Simulation summary

PbBi2Nb2O9 (space group Cmc21), gap: HSE06, wavelength: 248, thickness: 500
functional: an independent-particle absorption spectrum (r2SCAN, shifted to HSE06's gap)
computed absorption onset relative to the band gap: 0.68 eV
248 nm refractive index: 3.29
birefringence Δn at 248 nm: 0.094

Zn$_3$SeS$_2$ (space group Cc, No. 9)
functional: an independent-particle absorption spectrum (r2SCAN+rVV10, shifted to G0W0's gap)
computed absorption onset relative to the band gap: 0.04 eV

chalcopyrite cadmium silicon phosphide
functional: an independent-particle absorption spectrum (r2SCAN, shifted to HSE06's gap)
computed absorption onset relative to the band gap: 0.71 eV
birefringence Δn at 589 nm: 0.029
589 nm refractive index: 3.36
expt.: size of the birefringence 0.05 (at 1060 nm, optically negative), refractive index 3.16 (at 1067 nm, in the basal plane, quoted index for the OPO signal beam)

lanthanum magnesium titanate (space group P2$_1$/c, No. 14)
functional: an independent-particle absorption spectrum (r2SCAN, shifted to HSE06's gap)
computed absorption onset relative to the band gap: 0.14 eV
birefringence Δn at 589 nm: 0.027
589 nm refractive index: 2.15

Ca2HgZnS4 (space group I-42m)
functional: an independent-particle absorption spectrum (r2SCAN+rVV10, shifted to HSE06's gap)
computed absorption onset relative to the band gap: 0.16 eV
birefringence Δn at 589 nm: 0.091
589 nm refractive index: 2.36

Na$_2$ZrSe$_3$ (space group C2/m, No. 12), gap: HSE06, wavelength: 589, thickness: 500
functional: an independent-particle absorption spectrum (r2SCAN, shifted to HSE06's gap)
computed absorption onset relative to the band gap: 0.42 eV
589 nm refractive index: 2.98
birefringence Δn at 589 nm: 0.363

CaY$_2$Ge$_4$O$_{12}$ (space group Cmme, No. 67)
functional: an independent-particle absorption spectrum (r2SCAN, shifted to HSE06's gap)
computed absorption onset relative to the band gap: 0.18 eV
birefringence Δn at 589 nm: 0.019
589 nm refractive index: 1.79

NaTaN$_2$ (space group R-3m, No. 166), gap: HSE06, wavelength: 589, thickness: 500
functional: an independent-particle absorption spectrum (r2SCAN, shifted to HSE06's gap)
computed absorption onset relative to the band gap: 0.65 eV
589 nm refractive index: 2.94
birefringence Δn at 589 nm: 0.754

SiTeS (space group C2/m, No. 12)
functional: an independent-particle absorption spectrum (r2SCAN+rVV10, shifted to HSE06's gap)
computed absorption onset relative to the band gap: 0.50 eV
birefringence Δn at 589 nm: 0.612
589 nm refractive index: 2.65

ZnMoN$_2$ (space group P6$_3$mc, No. 186), gap: own, wavelength: 589, thickness: 500
functional: r2SCAN meta-GGA
computed absorption onset relative to the band gap: 1.49 eV
computed E$_P$ at the smallest direct gap: 0.16 eV
589 nm refractive index: 4.04
birefringence Δn at 589 nm: 0.676

carlfriesite (CaTe$_3$O$_8$), gap: HSE06, wavelength: 589, thickness: 500
functional: an independent-particle absorption spectrum (r2SCAN, shifted to HSE06's gap)
computed absorption onset relative to the band gap: 0.15 eV
589 nm refractive index: 2.17
birefringence Δn at 589 nm: 0.184
expt.: refractive index 2.095 (carlfriesite, single crystal, at 589 nm), size of the birefringence 0.208 (at 589 nm, difference of the sodium-light indices of Williams and Gaines)

BaNd2S4 (space group I-42d)
functional: an independent-particle absorption spectrum (r2SCAN, shifted to HSE06's gap)
remark: 4f levels left out
computed absorption onset relative to the band gap: 0.41 eV
birefringence Δn at 589 nm: 0.033
589 nm refractive index: 2.74